DFT results

Crystal, Symmetry, Case, experimental value, Method, Volume [Å³/atom]
Mg2SiO4 (magnesium orthosilicate), "Fd-3m, No. 227", -0.8% uniaxial strain along [110], unstrained Mg2SiO4 (Fd-3m): volume 9.36 Å³/atom (diffraction), rigid-ion Morse (force field), 9.6